Computed values

Within rVV10, InGa7Se6S2 [P3m1, No. 156] (uniaxially strained by +2% along [11-20]) (remark: without LO-TO splitting) is found to have a highest zone-center phonon frequency of 298 cm-1. Within r2SCAN, BaSrSe2O6 [R-3, No. 148] is found to have a lowest optical phonon at the zone centre (negative if imaginary) of 71.09 cm⁻¹, a mean electronic relative permittivity of 3.015, a long-wavelength refractive index (mean over directions) of 1.736 and a birefringence (extraordinary less ordinary index) of -0.135. Within evGW0@r²SCAN, elpasolite Cs2NaYF6 [Fm-3m] is found to have a computed smallest direct gap of 11.07 eV. Hf6CO2 [P-31m, No. 162] was studied in HSE06 (remark: doubtful: it includes the strain energy of another functional's geometry), where its formation energy equals -1.4 eV/atom. ScInN2 [R3m, No. 160] (uniaxially strained by -0.75% along [0001]) was studied in HSE06, where its computed smallest direct gap equals 2.319 eV. Within PBEsol, LiGaSTe [Cc] is found to have a mean electronic relative permittivity of 6.597 and a long-wavelength refractive index (mean over directions) of 2.568. Within mBEEF, Ca2TiSnO6 [Fm-3m, No. 225] is found to have a computed band gap of 3.7 eV. Al4S4BrClI2 [P1] was studied in SG4 (remark: doubtful: it includes the strain energy of another functional's geometry), where its formation energy equals -1.0 eV/atom. Hf6NiGe2 [P-62m, No. 189] was studied in HSE06, where its density of states within about 0.2 eV of the Fermi level equals 0.566 states/eV per atom. MnFe2ZnN [P4/mmm, No. 123] ((110) biaxial strain, ε∥ = +2%, ε⊥ = 0) was studied in PET-OMat-S (machine-learned potential), where its lowest optical phonon at the zone centre (negative if imaginary) equals 160.9 cm⁻¹. BaPbC4N4S4 [C2, No. 5] was studied in PBEsol (remark: doubtful), where its mean electron effective mass equals 0.86 m_e. When GaS (P63/mmc) is measured, the volume is 21.57 Å³/atom (diffraction). β-GaS [P63/mmc] was studied in HSE06+D3, where its volume equals 22 Å³/atom. Within HSE06, MoTi5C4Si2 [P3m1, No. 156] is found to have a computed band gap of 0.0 eV. In the lab, unstrained Nb2O5 (orthorhombic, Pbam) shows a band gap of 3.5 eV. Within HSE06, niobium(V) oxide [C2/m, No. 12] (uniaxially strained by +1% along [001]) is found to have a computed smallest direct gap of 4.163 eV. Within PBEsol, In2GaAsSb2 [I-4m2, No. 119] is found to have a volume of 30 Å³/atom. antiperovskite Sr3SnO [Pm-3m] was studied in LDA, where its volume equals 26 Å³/atom.